Crystal; Symmetry; System; Theory; Remark; Result; measured
Pt3NiGe2Si2; Pm, No. 6; -; DFT (PBE); -; volume per atom 15 Å³ per atom; -
Rh; -; -; DFT (PBEsol); -; B_0 292 GPa; bulk modulus 271 GPa (fcc)
HfZr2VN4; Pmm2, No. 25; in the unit cell of HfZr2TiN4; rSCAN; -; magnetic moment per atom 0.3 Bohr magnetons per atom; -
Hf3Ti2NbN6; Amm2; +1.12% shear strain between [001] and [010]; PET-OMat-S (machine-learned potential); -; "E_strain 0.603 meV/atom; τ_shear 1.627 GPa"; -
FeCo7; P4/mmm, No. 123; under uniaxial strain of -1.5% in the [100] direction, other dimensions fixed; DFT (PBE); -; magnetic moment per atom 1.7 Bohr magnetons per atom; -
Ru6Rh7Co; P3m1, No. 156; (0001) in-plane biaxial strain of +1%; DFT (PBE); -; out-of-plane strain normal to (0001) -0.623 %; -
InAlO3; R32; +0.5% biaxial strain in the (0001) plane; revPBE+D3(BJ); doubtful; hole effective mass m_h* harmonically averaged over directions 1.847 m_0; -
Ba2GeMoO6; P4/mmm, No. 123; -; DFT (PBE); -; "crystal density 6.678 g/cm3; average nearest-neighbour interatomic distance 2.175 Å; lattice parameter a 4.020 Å; cell parameter along the c axis 8.298 Å; ⟨d⟩ from the Ge site to its 6 NNs 2.051 Å"; -
Sn3SiGe4; Cm, No. 8; -; DFT (PBEsol); -; "minimum first-shell distance around Ge 2.474 Å; first-shell Ge bond distance (max.) 2.649 Å"; -
RuIrO4; Cmmm, No. 65; -; DFT (LDA); -; "electronic DOS in a window of about ±0.2 eV centered on the Fermi energy 0.472 states/eV per atom; Voigt–Reuss–Hill shear modulus 105.1 GPa; E_Hill 284.4 GPa; Poisson's ratio ν_H in the Hill approximation 0.354; longitudinal acoustic velocity (polycrystalline average) 6.911 km s⁻¹; shear sound speed (polycrystalline) 3.289 km s⁻¹"; -
HfPtS2Te2; -; two-dimensional (2D) nanosheet, uniaxially strained in-plane by +1%, normal to a shortest lattice vector; optB86b-vdW; doubtful; electron work function 4.6 eV; -
In3Ga; Cmmm, No. 65; -4.5% equibiaxial strain in (100), other strain components zero; DFT (PBEsol); doubtful; "average Fermi velocity 11.64 10⁵ m/s; E_strain 42.51 meV/atom"; -
NbW3S4Se4; Pm, No. 6; uniaxial [010] strain of +1.5%; PBE+D3(BJ); -; "electronic DOS in a window of about ±0.4 eV centered on the Fermi energy 0.249 states/eV per atom; E_strain 2.446 meV/atom; uniaxial tensile stress (negative in compression) 2.791 GPa"; -
Cu2As2O7; C2/m; -; DFT (PBE); -; ⟨d⟩ from the Cu site to its 6 NNs 2.267 Å; -
Ga2SbCl; P-6m2; -; DFT (LDA); -; volume per atom 26 Å³ per atom; -
ZrNb2V3N6; P3m1, No. 156; uniaxial [0001] strain of +1%; DFT (PBE); -; "electronic DOS in a window of about ±0.4 eV centered on the Fermi energy 0.399 states/eV per atom; E_strain 1.580 meV/atom; uniaxial tensile stress (negative in compression) 5.453 GPa"; -
CoPtNiAl3; Amm2; -; PET-OMat-S (machine-learned potential); -; volume per atom 13 Å³ per atom; -
FeTe; P63/mmc; -; LAK; -; volume per atom 22 Å³ per atom; volume 17.67 Å³/atom (diffraction)
wurtzite SiC; -; initialized in the wurtzite phase; HSE06@PBE; -; calculated band gap 3.2 eV; band gap 3.2 eV (2H)
monoclinic BaBiO3; C2/m; +0.5% biaxial strain in the (001) plane; DFT (PBEsol); -; volume per atom 16 Å³ per atom; unstrained BaBiO3 (C2/m): volume 16.51 Å³/atom (diffraction)
Li2O; Fm-3m, No. 225; (110) in-plane biaxial strain of +1.2%; DFT (PBEsol); -; volume per atom 8 Å³ per atom; unstrained Li2O (Fm-3m): volume 8.23 Å³/atom (diffraction)
Mg2HfSnO6; P4/mmm, No. 123; -; HSE06@PBE; -; calculated band gap 2.2 eV; -
Cd5ZnS2Se4; P3m1, No. 156; -; Stillinger-Weber (force field); without LO-TO splitting; highest Γ-point phonon frequency 371 cm⁻¹; -
K2NaAlF6; Fm-3m, No. 225; +1.5% equibiaxial strain in (111), other strain components zero; HSE06@PBE; -; calculated band gap 8.9 eV; -